DFT results

1. MoHfN2 (P6_3/mmc, hexagonal), P = 4 GPa: revPBE+SOC volume 11.0 Å³/atom
2. Ge5C (P3m1): MS2 volume 19.2 Å³/atom
3. Ti2CN (Cmmm, orthorhombic): PBE volume 9.9 Å³/atom
4. ordered Zr0.25Ti0.75Si (P2_1/m, monoclinic): PET-MAD-S 1.6 (machine-learned potential) volume 15.6 Å³/atom
5. fluorite-type nickel disilicide: optB86b-vdW volume 13.3 Å³/atom [experiment: volume 13.17 Å³/atom (diffraction)]
6. Ni2CoRuSi8 (P4mm, tetragonal): PBEsol volume 13.3 Å³/atom
7. Bi3Al2Ga (P3m1, trigonal): PBEsol volume 31.9 Å³/atom
8. titanium monosilicide (Cmmm, orthorhombic), under biaxial strain of +1.6% in the (010) plane: AM05 volume 14.1 Å³/atom
9. ordered Si0.5Sn0.5 (Pmma, orthorhombic), under biaxial strain of -0.8% in the (001) plane: LDA volume 25.4 Å³/atom
10. CuAu-I ordered In0.5Ga0.5As (P-4m2, tetragonal): r2SCAN volume 25.5 Å³/atom
11. FeTlO3 (R-3c, rhombohedral), under biaxial strain of -2% in the (10-10) plane: PBE volume 11.1 Å³/atom [experiment: unstrained FeTlO3 (Pnma): volume 11.28 Å³/atom (diffraction)]
12. Al2YTiO6 (P4/mmm, tetragonal): MACE-MPA-0 (machine-learned potential) volume 9.9 Å³/atom